Simulation summary

In3 N7 Sc4 (No. 160); r2SCAN; volume 11.9 Å³ per atom
Pt1 S3 Se1 Ti1 (No. 156), (0001) biaxial strain, ε = -0.8%; rVV10; volume 20.3 Å³ per atom
Ca1 Mg1 Pd2 Si2 (No. 164); PBEsol; volume 17.8 Å³ per atom
Ba2 N2 Ni1 (No. 69); PBEsol (remark: doubtful: it relaxed to a cell whose proportions differ from the given one's by over 8%); volume 20.7 Å³ per atom
zinc-blende Si₀.₅Ge₀.₅, (111) biaxial strain, ε = +1%; PBEsol; volume 21.6 Å³ per atom
SrBaSeTe (R3m); PET-OMat-S+D3(BJ) (machine-learned potential); volume 36.1 Å³ per atom
SrO (Pm-3m); rigid-ion Morse (force field); volume 14.9 Å³ per atom; vs experiment: SrO (Fm-3m): volume 17.01 Å³/atom (diffraction)
BaZnOS (P63mc); r2SCAN+D4; volume 21.2 Å³ per atom; vs experiment: BaZnOS (Cmcm): volume 19.47 Å³/atom (240 K, diffraction)
N3 Y1 Zr2 (No. 164); optB86b-vdW+U; volume 12.7 Å³ per atom
Ag1 B1 C4 N3 P1 (No. 160); PBEsol; volume 20.0 Å³ per atom
ordered In₁.₅Ga₀.₅O₃ (No. 146); PBEsol; volume 11.9 Å³ per atom
ordered GaSe₀.₅S₀.₅ (No. 160); SevenNet-l3i5+D3(BJ) (machine-learned potential); volume 23.0 Å³ per atom
Ba2 Ge1 Rh2 Si5 (No. 38); r2SCAN; volume 19.7 Å³ per atom
S7 Se1 Sn2 Ta2 (No. 156), uniaxial strain ε = +1.5% along [112̄0]; rVV10; volume 22.3 Å³ per atom
ScInPbBr6 (P312); HSE06; volume 37.7 Å³ per atom
Na1 Rh1 Se2 (No. 166); TM; volume 20.0 Å³ per atom